{"formula": "Bi3 In4 P1 S4", "sg": "Cm", "xc": "mBEEF", "computed band gap E_g [eV]": 0.00}
{"formula": "N7 Nb4 Ti3", "sg": "R3̄m", "case": "under 1.5 GPa pressure", "xc": "GAM", "computed band gap E_g [eV]": 0.00}
{"formula": "Ag2ZnSnSTe3", "sg": "Cm", "case": "+1% biaxial strain in the (001) plane", "xc": "PBE0", "computed band gap E_g [eV]": 1.05}
{"formula": "S1 Sc5 Se4 Si1", "sg": "C2/m", "case": "biaxial ε_∥ = -3%, (001) plane", "xc": "r2SCAN", "computed band gap E_g [eV]": 0.00}
{"formula": "Al1 As3 B1 Ga1", "sg": "Cm", "case": "at the lattice parameters of GaAlBP₃", "xc": "HSE06", "computed band gap E_g [eV]": 1.16}
{"formula": "hydrogen bromide phase III", "case": "+2.4% equibiaxial strain in (001), other strain components zero", "xc": "HSE06@PBE", "computed band gap E_g [eV]": 5.92}
{"formula": "Au1 Hf1 Mn1", "sg": "I4mm", "case": "at the lattice parameters of HfPdMn", "xc": "LDA", "computed band gap E_g [eV]": 0.00}
{"formula": "Hf1 Te1", "sg": "P6̄m2", "xc": "HISS", "computed band gap E_g [eV]": 0.00}
{"formula": "LaSm3N4", "sg": "Pm-3m", "case": "-1.2% uniaxial strain along [110]", "xc": "PBEsol", "computed band gap E_g [eV]": 0.00}
{"formula": "Y2Pt10Al3Ga", "sg": "Amm2", "xc": "r2SCAN", "computed band gap E_g [eV]": 0.00}
{"formula": "Cd1 Hg1 S4 Zn2", "sg": "I4̄2m", "case": "at the lattice parameters of MgHgZn₂S₄", "xc": "DSH", "computed band gap E_g [eV]": 2.42}
{"formula": "Hf1 S3 Se3 Zr2", "sg": "R3", "xc": "r2SCAN+D3(BJ)", "computed band gap E_g [eV]": 0.95}
{"formula": "Cd1 Pb1 Se2", "sg": "P3m1", "case": "under 8 GPa pressure", "xc": "optB88-vdW", "computed band gap E_g [eV]": 0.47}
{"formula": "Ag3 Au1 Ti3", "sg": "Cmmm", "case": "biaxial ε_∥ = -0.8%, (010) plane", "xc": "PBEsol", "computed band gap E_g [eV]": 0.00}
{"formula": "Ag2 Al2 S3 Te1", "sg": "C2", "xc": "evGW0@r2SCAN", "computed band gap E_g [eV]": 2.91}
{"formula": "Co6 P4 Zr1", "sg": "P6̄m2", "case": "biaxial ε_∥ = +1.2%, (101̄0) plane", "xc": "r2SCAN", "computed band gap E_g [eV]": 0.00}
{"formula": "Rb2AuTlF6", "sg": "Fm-3m", "case": "on the lattice of Rb2AgTlF6", "xc": "MN15-L", "computed band gap E_g [eV]": 0.00}
{"formula": "O6 Sc1 Y3", "sg": "R3̄", "case": "under 4 GPa pressure", "xc": "DD-RSH-CAM", "computed band gap E_g [eV]": 7.61}
{"formula": "F2 H2 Sn1", "sg": "C2/c", "xc": "DD-RSH-CAM", "computed band gap E_g [eV]": 8.37}
{"formula": "CuPt-ordered In2AsSb", "sg": "R3m", "case": "at 4 GPa", "xc": "HSE06", "computed band gap E_g [eV]": 0.00, "experiment": "InAs0.50Sb0.50 (alloy, zinc blende, F-43m): band gap = 0.11 eV (film, 5 K, magneto-infrared transmission)"}
{"formula": "C₁₀H₁₄O₄Pt", "sg": "P1̄", "case": "under 6 GPa pressure", "xc": "DD-RSH-CAM", "computed band gap E_g [eV]": 4.68}
{"formula": "IrPd2", "sg": "I4/mmm", "xc": "HSE06", "computed band gap E_g [eV]": 0.00}
{"formula": "YAl2BN4", "sg": "P2/m", "xc": "HSE06", "computed band gap E_g [eV]": 1.37}
{"formula": "Ag1 Cl3 K1", "sg": "R3̄c", "xc": "OFR2", "computed band gap E_g [eV]": 0.00}
{"formula": "Al2 Ca1 Mg1 Zn2", "sg": "P3̄m1", "xc": "TM", "computed band gap E_g [eV]": 0.00}
{"formula": "Al2 As6 Ga1 In3", "sg": "Cm", "case": "biaxial ε_∥ = +1.2%, (001) plane", "xc": "r2SCAN", "computed band gap E_g [eV]": 0.78}
{"formula": "orthorhombic perovskite bismuth indate", "sg": "Pna2₁", "case": "biaxial ε_∥ = +1.5%, (100) plane", "xc": "HSE06", "computed band gap E_g [eV]": 4.17}
{"formula": "C₆H₂₂Br₄N₂Sn", "sg": "P1̄", "case": "under 2 GPa pressure", "xc": "RS-DDH", "computed band gap E_g [eV]": 6.52}
{"formula": "La2Hf2O7", "sg": "P21", "case": "on the lattice of La2Ti2O7", "xc": "DD-RSH-CAM+SOC", "computed band gap E_g [eV]": 6.78, "experiment": "La2Hf2O7 (pyrochlore, Fd-3m): optical gap = 5.55 eV (film, indirect, annealed at 950 C, transmittance Tauc plot)"}
{"formula": "Ba2TlPCl2", "sg": "P-6m2", "case": "+4.5% biaxial strain in the (0001) plane, other dimensions held", "xc": "HSE06@PBE", "computed band gap E_g [eV]": 1.09}
{"formula": "ordered Si₀.₇₅Ge₀.₂₅C", "sg": "Cm", "case": "ordered Cm structure with 42% unlike-atom pairs", "xc": "HSE12", "computed band gap E_g [eV]": 3.26}
{"formula": "Ga1 Rh8", "sg": "I4/mmm", "xc": "optPBE-vdW", "computed band gap E_g [eV]": 0.00}